As measured, Pd (Fm-3m) has a volume of 14.75 Å³/atom (diffraction). Within DFT (PBE), hcp palladium (space group P6₃/mmc) is found to have a volume of 15 Å³ per atom.
scandium tantalate (space group Cmmm) was studied in MACE-MPA-0 (machine-learned potential), where its enthalpy of formation equals -3.3 eV/atom.
Within DFT (PBE), LaGdGe2Sn2 (space group Pmm2) (2 + 2 superlattice) is found to have a volume of 27 Å³ per atom.
Within DFT (PBEsol), F₄SrZn (space group P4/mmm) is found to have an enthalpy of formation of -3.0 eV/atom.